## VSSe [No. 8], at the lattice parameters of MoSSe
DFT (LDA) results
theoretical VBM–CBM gap: 0.00 eV

## H4CoO2Br2 [No. 12]
DFT-HSE06 results
remark: doubtful: the cells may differ in a second way, such as a distortion that only some of them made, so their differences needn't come from the stated change
theoretical VBM–CBM gap: 4.02 eV

## Ta3W2Mo3 [No. 44], -0.5% (010) biaxial strain
EAM (force field) results
mean atomic volume: 16.4 Å³/atom

## ordered YSc0.5Ga0.5N2 [No. 47]
DFT-PBEsol results
directionally averaged hole effective mass (harmonic mean): 0.317 m₀

## FeCuGa2 [No. 123], -1.2% strain applied along the [001] axis
DFT-PBEsol results
magnetic moment: 0.37 Bohr magnetons per atom

## Pb3Sn3S4Se2 [No. 156], -3% strain applied along the [11-20] axis
DFT-r2SCAN results
remark: doubtful: the cells may differ in a second way, such as a distortion that only some of them made, so their differences needn't come from the stated change
strain energy Es: 2.681 meV per atom

## TaWCr2C4 [C2/m]
PET-OMat-S (machine-learned potential) results
remark: without LO-TO splitting
ω_max(Γ): 665 cm^-1

## Ag7In [Fm-3m]
WC results
remark: doubtful: the k-mesh, or the interpolation on it, may be too coarse
electronic DOS in a window of about ±0.2 eV centered on the Fermi energy: 0.209 states/eV per atom

## Cu2CoHfSe4 [No. 121]
DFT (LDA) results
magnetic moment: 0.38 Bohr magnetons per atom

## PtAgRu6 [No. 10]
DFT-HSE06 results
ΔEf: 0.23 eV atom⁻¹

## LaY3Ge2Mo2O16 [No. 5], -1.5% (010) biaxial strain
DFT-PBEsol results
mean atomic volume: 11.9 Å³/atom

## NaAcPb2S4 [No. 67]
DFT-r2SCAN results
remark: doubtful
average electron effective mass: 0.25 m₀

## B2 IrAl, -0.75% (111) biaxial strain
DFT-r2SCAN results
mean atomic volume: 13.3 Å³/atom

## ordered CuIn0.5Al0.5SSe [No. 1], under 1.5 GPa pressure
DFT-r2SCAN results
average electron effective mass: 0.16 m₀

## Sc2BiSbTe6 [No. 8]
rVV10 results
bulk modulus B: 34 GPa

## In2Al6AsPSb6 [Cm], -4.5% biaxial strain in the (001) plane, other dimensions held
DFT-HSE06 results
nearest-neighbor distance averaged over all atoms: 2.497 Å
shortest Al nearest-neighbour distance: 2.371 Å
longest Al–neighbour distance in the first coordination sphere: 2.624 Å

## Hf3TiS4Se4 [P-3m1], +0.5% biaxial strain in the (0001) plane
r2SCAN+D3(BJ) results
theoretical VBM–CBM gap: 0.17 eV

## AgI4 [No. 12]
DFT (LDA) results
remark: doubtful: it includes the strain energy of another functional's geometry
ΔEf: -0.40 eV atom⁻¹

## K2CaBr4 [No. 139]
DFT-r2SCAN results
average electron effective mass: 0.41 m₀

## anti-CdCl2-type diyttrium carbide, +1.5% (10-10) biaxial strain
DFT-PBEsol results
mean atomic volume: 22.8 Å³/atom
observed: unstrained Y2C (R-3m): volume = 22.71 Å³/atom (diffraction)

## Ca2RuCoSn4 [No. 38], +0.5% (001) biaxial strain
MACE-MPA-0 (machine-learned potential) results
strain energy Es: 0.499 meV per atom
average in-plane stress (tensile positive): 0.730 GPa

## ThFe2Si2 [No. 139], -3.6% strain applied along the [100] axis
DFT-PBEsol results
electronic DOS in a window of about ±0.2 eV centered on the Fermi energy: 0.652 states/eV per atom
strain energy Es: 11.59 meV per atom
uniaxial normal stress (compression negative): -6.704 GPa

## MnCoPtAl [No. 216], -1% (110) biaxial strain
PBEsol+DMFT results
max. long-lived d moment (PM state): 3.614 μ_B
largest unscreened (instantaneous) d-shell local moment: 3.758 μ_B

## BaMgAg2V2O8 [No. 147], +0.8% strain applied along the [0001] axis
PBE0 results
theoretical VBM–CBM gap: 5.08 eV

## LiVOsSn [F-43m], on the lattice of LiNbOsSn
PET-OMAD-S (machine-learned potential) results
bulk modulus B: 122 GPa

## Ni3B2 [No. 127], under 6 GPa pressure
LDA (VWN) results
electronic DOS in a window of about ±0.2 eV centered on the Fermi energy: 0.632 states/eV per atom

## Cd3Be2Se4Te [Imm2]
DFT-r2SCAN results
crystal density: 5.414 g/cm^3
nearest-neighbor distance averaged over all atoms: 2.412 Å
cell parameter a: 4.069 Å
b-axis lattice constant: 21.25 Å
unit cell dimension c: 5.668 Å
average distance from the Be site to its 4 nearest neighbors: 2.314 Å

## Sr2PtCoSi2 [No. 115], -0.8% (001) biaxial strain
SCAN results
electronic DOS in a window of about ±0.2 eV centered on the Fermi energy: 0.352 states/eV per atom

## Ta2Se5 [No. 59]
GLLB-SC results
directionally averaged hole effective mass (harmonic mean): 0.797 m₀

## Ba2Ag4InGe3 [P-4m2], on the lattice of Ba2Ag4InSn3
PET-OMAD-S (machine-learned potential) results
C44: 20.44 GPa
Poisson's ratio from the Hill-averaged bulk and shear moduli: 0.294
aggregate compressional wave velocity VP: 2.890 km/s
transverse elastic wave velocity in the polycrystal: 1.562 km/s
θD from the mean sound velocity: 175.8 K

## Cu4PbSiS4Se2 [Cm], -2.4% biaxial strain in the (001) plane
DFT-PBEsol results
theoretical VBM–CBM gap: 0.00 eV

## scandium phosphide [No. 187], -1.5% strain applied along the [11-20] axis
WC results
theoretical VBM–CBM gap: 0.00 eV
observed: unstrained ScP (Fm-3m): band gap = 1.1 eV (p to d gap)